First-principles data

Calculations on β-CoAl with revPBE+D3 yield an isotropic shear modulus of 141 GPa, an isotropic Young's modulus of 344 GPa, an isotropic Poisson's ratio of 0.216, an elastic constant C11 of 346 GPa, an elastic constant C12 of 130 GPa and an elastic constant C13 of 130 GPa. Measurements on it find a Young's modulus of 300 GPa.
With HSE06 hybrid DFT, we obtain for 1T-TiSe2 in P-3m1 a formation energy of -1.28 eV per atom.
With r2SCAN+D3, we obtain for rhombohedral KIO3 in R3m a static dielectric constant of 9.3. As measured, KIO3 (P1) has a static permittivity of 16.85 (298 K, at 2 MHz).
With rev-vdW-DF2, we obtain for CsIO3 in R3m a lattice constant a of 6.555 Å and a lattice constant c of 8.078 Å. As measured, it has a = 6.605 Å.
With RPBE, we obtain for EuMnO3 in Pnma a formation energy of -2.22 eV per atom.
With rVV10, we obtain for BaMgF4 in Cmc21 a bulk modulus of 60 GPa. In the lab, BaMgF4 (Cmc21) shows a bulk modulus of 60.65 GPa (orthorhombic, 293 K, adiabatic, Hill average of measured single-crystal constants, ultrasonic pulse).
With RPBE, we obtain for LuCo3B2 in P6/mmm a spin moment of Co of 0.00 μB.
With vdW-DF3-opt2, we obtain for delafossite CuInO2 in R-3m a formation energy of -1.27 eV per atom.
Calculations on Ag2MoI4O14 in C2/c with HSE06 hybrid DFT yield a calculated band gap of 3.60 eV.
Calculations on Laves phase RbBi2 with vdW-DF2 yield a formation energy of -0.34 eV per atom.
Calculations on Nowotny–Juza LiZnN (at the r2SCAN geometry) with r2SCANh yield a calculated band gap of 1.75 eV. In experiments on it, the band gap is 1.98 eV (photoacoustic spectroscopy).
With GGA-PBE, we obtain for alpha-Cr2O3 a lattice constant a of 4.939 Å and a lattice constant c of 13.817 Å. In the lab, it shows a = 4.954, c = 13.584 Å (eskolaite, α-Al2O3 type, 299 K, X-ray diffraction).
Calculations on Tl4Ta2S11 in P-1 with HSEsol yield a volume of 25.7 Å³ per atom. Measurements on it find a volume of 25.74 Å³/atom (diffraction).
With HSEsol, we obtain for TmPO4 in I41/amd an isotropic shear modulus of 77.3 GPa, an isotropic Young's modulus of 201 GPa, an isotropic Poisson's ratio of 0.302, an elastic constant C11 of 318 GPa, an elastic constant C12 of 36.0 GPa and an elastic constant C13 of 110 GPa. Experimentally, it has a Young's modulus of 162 GPa (polycrystal, 98% dense) and a Poisson's ratio of 0.303 (polycrystal, 98% dense).
With rVV10, we obtain for Nb2SnC MAX phase a bulk modulus of 155 GPa. Experiment gives it a bulk modulus of 180 GPa (MAX phase).
Calculations on CeRh3 in Pm-3m with vdW-DF2 yield a lattice constant a of 4.204 Å. In the lab, it shows a = 4.02 Å (Cu3Au type).
With r2SCAN+D3, we obtain for Cs2ZnGe3S8 in P21/c (remark: it relaxed far from the starting structure) a volume of 27.3 Å³ per atom. Experiment gives Cs2ZnGe3S8 (P21/c) a volume of 27.55 Å³/atom (293 K, diffraction).
Calculations on alpha-ThC2 in C2/c with rev-vdW-DF2 yield a formation energy of -0.33 eV per atom. Measurements on it find a formation enthalpy of -117 kJ/mol, or -0.404 eV/atom (α, monoclinic).
With revPBE, we obtain for C15 HfCo2 in Fd-3m a formation energy of -0.34 eV per atom. Experiment gives it a formation enthalpy of -118 kJ/mol, or -0.408 eV per atom (by direct synthesis calorimetry).
Calculations on Tl2CdSnSe4 in I-42m with vdW-DF2 yield a lattice constant a of 8.510 Å and a lattice constant c of 7.247 Å. In experiments on it, a = 8.048, c = 6.857 Å (X-ray diffraction).
With PBE+D3, we obtain for tiemannite (HgSe) a TO phonon at Γ of 122 cm⁻¹. Experiment gives it a zone-centre TO phonon of 121 cm⁻¹ (cubic).
Calculations on In4Se3 in Pnnm with MS2 yield a formation energy of -0.39 eV per atom.
With DFT-LDA, we obtain for ScF3 in Pm-3m an isotropic shear modulus of 45.2 GPa, an isotropic Young's modulus of 119 GPa, an isotropic Poisson's ratio of 0.314, an elastic constant C11 of 281 GPa, an elastic constant C12 of 19.5 GPa and an elastic constant C13 of 19.5 GPa.
Calculations on stibnite Sb2S3 in Pnma with BLYP (remark: it relaxed far from the starting structure) yield a volume of 33.2 Å³ per atom. Experimentally, Sb2S3 (Pnma) has a volume of 24.37 Å³/atom (diffraction).